Calculations on Na2Ba3Ca5B6N12 (#166) with DFT-HSE06 yield a calculated bandgap of 3.10 eV. With GW (G0W0@r2SCAN), we obtain for Zn3V2O8 (P-1) a calculated bandgap of 4.60 eV. Experiment gives Zn3V2O8 (Cmce) a band gap of 2.96 eV (powder, UV-vis absorption edge with integrating sphere). Calculations on AgMg26Se26At (#8) with HSEsol yield a calculated bandgap of 2.66 eV. With rev-vdW-DF2, we obtain for molybdenite (molybdenum disulfide) (#194) a calculated bandgap of 0.86 eV.